Computed values

formula & space group & case & functional & remark & result & experiment \\
\hline
β-Sn$_{3}$N$_{4}$ & - & - & PET-MAD-S 1.6 (machine-learned potential) & - & V/N 16.8 A^3/atom & - \\
cubic Li8 O1 Se3 & Pm-3m, #221 & - & DFT (PBE) & - & V/N 15.3 A^3/atom & - \\
orthorhombic Ba1 F4 Ni1 & Cmc2$_{1}$, #36 & - & LAK & doubtful & m$_{e}$* 1.92 m_0 & - \\
monoclinic ordered Ta$_{0.2}$Nb$_{0.8}$N & Cm, #8 & -3% uniaxial deformation along [001] & DFT (PBEsol) & - & V/N 10.5 A^3/atom & - \\
orthorhombic Ga3 In1 N5 Y1 & Imm2, #44 & - & MACE-MPA-0 (machine-learned potential) & - & V/N 11.5 A^3/atom & - \\
cubic N1 Sc3 Sn1 & Pm-3m, #221 & - & DFT (PBEsol) & - & density of states within about 0.2 eV of the Fermi energy 0.575 states/eV per atom; VRH shear modulus G 83.44 GPa; Hill Young's modulus E$_{H}$ 202.5 GPa; C11 233.5 GPa; C12 59.87 GPa; C44 81.26 GPa & - \\
Pd2Fe3 & I4/mmm & - & EAM (force field) & - & C44 102.3 GPa & - \\
rhombohedral Ca1 O3 Sn1 & R3m, #160 & at a pressure of 4 GPa & rigid-ion Morse (force field) & doubtful & V/N 12.6 A^3/atom & Ca1 O3 Sn1 (Pm-3m) at ambient pressure: volume 10.97 Å³/atom (diffraction) \\
trigonal ordered Mg$_{0.5}$Cd$_{0.5}$CuO$_{2}$ & P3m1, #156 & - & PET-OMat-S (machine-learned potential) & - & bulk elastic modulus 111 GPa & - \\
trigonal Fe8 Mo3 Ti1 & P3m1, #156 & - & PET-OMat-S (machine-learned potential) & - & C44 74.29 GPa & - \\
orthorhombic ordered Sn$_{0.25}$Ge$_{0.5}$Si$_{0.25}$O$_{2}$ & Immm, #71 & - & rigid-ion Morse (force field) & - & V/N 9.8 A^3/atom & - \\
Mo1 S4 V1 & - & 2D form, -0.8% in-plane uniaxial strain perpendicular to the shortest lattice vector & PW91 & - & WF 5.90 eV & - \\
AgNiCu2 & R-3m & on the lattice of CoNiCu2 & DFT-LDA & - & calculated energy gap 0.00 eV & - \\
trigonal Mo2 W1 & P-3m1, #164 & (0001) biaxial strain, ε = +2.4% & PET-OMat-S (machine-learned potential) & - & strain energy E$_{s}$ 23.83 meV atom⁻¹; avg. in-plane stress (+ = tension) 9.854 GPa & - \\
trigonal Cd1 Mo1 O6 Si1 & P312, #149 & - & DFT (r2SCAN) & doubtful & direction-averaged hole mass m$_{h}$ (harmonic mean) 1.162 m_0 & - \\
rhombohedral ordered Cd$_{0.5}$Zn$_{0.5}$SnO$_{3}$ & R3, #146 & - & HSE06@PBE & - & calculated min. direct gap 3.019 eV & - \\
orthorhombic Nb1 O8 Ti1 V2 & Cmmm, #65 & - & CHGNet 0.3.0 (machine-learned potential) & without LO-TO splitting & highest optical phonon frequency at Γ 672 1/cm & - \\
GaTe & - & sheet, on the lattice of GaSe & PBE+D3(BJ) & - & calculated energy gap 0.68 eV & - \\
Yb2SO & P4/mmm & -2% biaxial strain in the (001) plane & DFT (r2SCAN) & - & V/N 17.1 A^3/atom & - \\
trigonal Ge2 Sb1 Te5 Y1 & P3m1, #156 & at a pressure of 4 GPa & GLLB-SC & - & m$_{e}$* 0.17 m_0 & - \\
tetragonal ordered BaZr$_{0.5}$Ti$_{0.5}$O$_{3}$ & P4/mmm, #123 & (001) biaxial strain, ε = -2.25% & DFT (PBE) & - & lattice constant a 5.690 angstrom; c 4.213 angstrom; crystal density 6.206 g/cm³; mean nearest-neighbour distance 2.173 angstrom; shortest bond length from Zr to its first coordination sphere 2.072 angstrom; longest Zr–X distance (X = first-shell neighbor) 2.106 angstrom & - \\
monoclinic Hf1 Mo1 O4 & P2$_{1}$, #4 & - & DFT (r2SCAN) & - & V/N 10.9 A^3/atom & - \\
tetragonal Hf1 O2 & P4$_{2}$/nmc, #137 & (001) biaxial strain, ε = -1% & DFT (PBE) & - & calculated energy gap 4.59 eV & unstrained Hf1 O2 (amorphous): band gap 5.7 eV (electron energy loss spectroscopy) \\
tetragonal Ge3 Si2 Sn1 & I-4m2, #119 & (001) biaxial strain, ε = +2% & DFT (PBE) & without LO-TO splitting & highest optical phonon frequency at Γ 355 1/cm & - \\
SD-Li$_{2}$PNO$_{2}$ & - & - & revPBE+D3(BJ) & - & m$_{e}$* 0.57 m_0 & - \\
SnCdZnO3 & Imm2 & - & MACE-MPA-0 (machine-learned potential) & - & lowest Γ-point phonon frequency excluding acoustic modes (imaginary reported as negative) -58.52 1/cm & - \\
GeSb2SeTe3 & Imm2 & at 3 GPa & DFT (PBEsol) & - & V/N 27.9 A^3/atom & - \\
monoclinic Ge4 Pd3 Pt1 & Pm, #6 & fixed PtNi$_{3}$Ge$_{4}$ cell & rSCAN & - & density of states within about 0.2 eV of the Fermi energy 0.221 states/eV per atom & - \\
θ-TaN & P-6m2, #187 & - & WC+SOC & - & DOS at E$_{F}$ 0.023 states/eV per atom & - \\
Mo1 Te2 & - & 2D form, +1.6% in-plane uniaxial strain perpendicular to the shortest lattice vector & DFT (PBEsol) & - & direction-averaged hole mass m$_{h}$ (harmonic mean) 0.668 m_0; strain energy E$_{s}$ 2.271 meV atom⁻¹; uniaxial stress as force per unit width (positive for tension) 1.334 N/m & - \\
trigonal ordered W$_{0.5}$Mo$_{0.5}$SSe & P3m1, #156 & - & r2SCAN+rVV10 & - & V/N 19.3 A^3/atom & - \\
trigonal ordered CdS$_{0.25}$Se$_{0.5}$Te$_{0.25}$ & P3m1, #156 & (0001) biaxial strain, ε = -0.75% & Stillinger-Weber (force field) & - & strain energy E$_{s}$ 1.026 meV atom⁻¹; avg. in-plane stress (+ = tension) -0.778 GPa & - \\